DFT results

| Crystal | Space group | Case | Method | Result | lab value |
|---|---|---|---|---|---|
| cubic RhCo3N | Pm-3m, #221 | - | DFT-r2SCAN | length of lattice vector a 3.762 Å | - |
| monoclinic Y2PdGa | P21/m, #11 | - | DFT-r2SCAN | length of lattice vector a 5.923 Å; b-axis length 4.507 Å; cell length c 7.443 Å | - |
| monoclinic Ti3Nb3Ge4 | C2, #5 | Sb_{Ge} (site 2 of 3), 1 in 12 | DFT-r2SCAN | length of lattice vector a 9.662 Å; b-axis length 9.722 Å; cell length c 3.531 Å; avg. dopant–NN distance (9 neighbors) 2.746 Å; relative change in volume per atom 1.708 % | - |
| SrCa2Pd2 | P4/mbm | Ni substituting for Pd, 1 in 12 | DFT-r2SCAN | length of lattice vector a 7.942 Å; cell length c 4.231 Å; avg. dopant–NN distance (9 neighbors) 3.075 Å; relative change in volume per atom -0.345 % | - |
| orthorhombic ZrTi2N4 | Cmcm, #63 | Sb_{Ti}, 1 in 12 | DFT-r2SCAN | length of lattice vector a 2.991 Å; b-axis length 9.826 Å; cell length c 9.998 Å; avg. dopant–NN distance (6 neighbors) 2.104 Å; relative change in volume per atom 1.137 % | - |
| monoclinic Rb2MgZn2Se4 | C2/m, #12 | Ca_{Mg}, 1 in 4 | DFT-HSE06 | length of lattice vector a 15.90 Å; b-axis length 4.073 Å; cell length c 7.997 Å; avg. dopant–NN distance (10 neighbors) 3.181 Å; relative change in volume per atom 1.650 % | - |
| M-fergusonite samarium niobate | - | - | DFT-PBEsol | length of lattice vector a 7.087 Å; b-axis length 11.03 Å; cell length c 5.095 Å; crystallographic density Dx 6.763 g/cc; average nearest-neighbor distance ⟨dNN⟩ 1.965 Å; lattice angle β of the conventional cell 130.7 ° | b = 11.18 Å (powder XRD, on the paper's own axes) |
| monoclinic tritin tetroxide (Sn3O4) | P21/c, #14 | Hf_{Sn} (6-fold site), 1 in 12 | r²SCAN+rVV10 | length of lattice vector a 8.143 Å; b-axis length 4.852 Å; cell length c 5.768 Å; avg. dopant–NN distance (6 neighbors) 2.084 Å; relative change in volume per atom 0.519 % | - |
| tetragonal HfRhNiZn | I-4m2, #119 | - | DFT-r2SCAN | length of lattice vector a 4.066 Å; cell length c 6.972 Å; crystallographic density Dx 11.68 g/cc; average nearest-neighbor distance ⟨dNN⟩ 2.678 Å; shortest nearest-neighbor distance 2.678 Å | - |
| monoclinic Sc4FeBi | C2/c, #15 | - | DFT-r2SCAN | length of lattice vector a 8.404 Å; b-axis length 12.50 Å; cell length c 5.651 Å; crystallographic density Dx 5.379 g/cc; average nearest-neighbor distance ⟨dNN⟩ 2.675 Å; lattice angle β of the conventional cell 112.3 ° | - |
| MnPtCu2 | I4/mmm | Ga substituting for Cu, 25% Ga | DFT-r2SCAN | length of lattice vector a 3.768 Å; cell length c 7.646 Å; avg. dopant–NN distance (12 neighbors) 2.684 Å; relative change in volume per atom 2.511 % | - |
| hexagonal Mg4IrPtAl2 | P-6m2, #187 | Zn_{Pt}, 1 in 4 | DFT-r2SCAN | length of lattice vector a 4.338 Å; cell length c 8.683 Å; avg. dopant–NN distance (11 neighbors) 2.841 Å; relative change in volume per atom 0.761 % | - |
| 2H-YCuO2 | P63/mmc | Ce substituting for Y, 1 in 8 | DFT-PBEsol | length of lattice vector a 3.542 Å; cell length c 11.24 Å; avg. dopant–NN distance (6 neighbors) 2.341 Å; relative change in volume per atom 1.430 % | - |
| hexagonal lithium niobite (LiNbO2) | P63/mmc, #194 | - | DFT-PBEsol | length of lattice vector a 2.891 Å; cell length c 10.39 Å | a = 2.921, c = 10.459 Å (diffraction) |
| tetragonal Ti2RhPtAg2Al2 | P-4m2, #115 | - | DFT-r2SCAN | length of lattice vector a 4.427 Å; cell length c 6.284 Å; crystallographic density Dx 8.943 g/cc; average nearest-neighbor distance ⟨dNN⟩ 2.709 Å; average distance d_avg from Ag to the 8 nearest atoms 2.715 Å | - |
| Fe11Si5 | Pm-3m | V substituting for Si (site 1 of 3), 10% V | DFT-PBEsol | length of lattice vector a 5.515 Å; avg. dopant–NN distance (8 neighbors) 2.392 Å; relative change in volume per atom 0.717 % | - |
| ferroelectric lithium tantalate | R3c, #161 | B_{Li}, 1 in 8 | DFT-r2SCAN | length of lattice vector a 5.077 Å; cell length c 13.97 Å; avg. dopant–NN distance (6 neighbors) 2.155 Å; relative change in volume per atom -1.055 % | - |
| chromium gallium carbide MAX phase | - | - | DFT-r2SCAN | length of lattice vector a 2.846 Å; cell length c 12.41 Å | a = 2.88, c = 12.61 Å |
| NaInSi2O6 | C2/c | - | DFT-HSE06 | length of lattice vector a 9.958 Å; b-axis length 9.166 Å; cell length c 5.393 Å | - |
| orthorhombic Ba2WO5 | Pnma, #62 | Cu_{W}, 1 in 4 | DFT-r2SCAN | length of lattice vector a 7.398 Å; b-axis length 5.700 Å; cell length c 11.53 Å; avg. dopant–NN distance (6 neighbors) 1.898 Å; relative change in volume per atom -1.003 % | - |
| trigonal silicon carbide (SiC) | P3m1, #156 | Re_{Si} (site 1 of 5), 1 in 20 | DFT-r2SCAN | length of lattice vector a 3.093 Å; cell length c 12.68 Å; avg. dopant–NN distance (4 neighbors) 1.998 Å; relative change in volume per atom 1.762 % | - |
| Na3LiI4 | Cmmm | Zn substituting for Na (site 2 of 2), 1 in 12 | DFT-HSE06 | length of lattice vector a 9.016 Å; b-axis length 12.72 Å; cell length c 4.492 Å; avg. dopant–NN distance (6 neighbors) 3.148 Å; relative change in volume per atom -0.454 % | - |
| wolframite-type zinc tungstate | - | Cu_{W}, 1 in 4 | DFT-r2SCAN | length of lattice vector a 4.620 Å; b-axis length 5.708 Å; cell length c 4.932 Å; avg. dopant–NN distance (6 neighbors) 1.928 Å; relative change in volume per atom -1.077 % | - |
| CdZn5S2Se4 | P1 | - | DFT-r2SCAN | length of lattice vector a 3.993 Å; b-axis length 6.927 Å; cell length c 10.57 Å | - |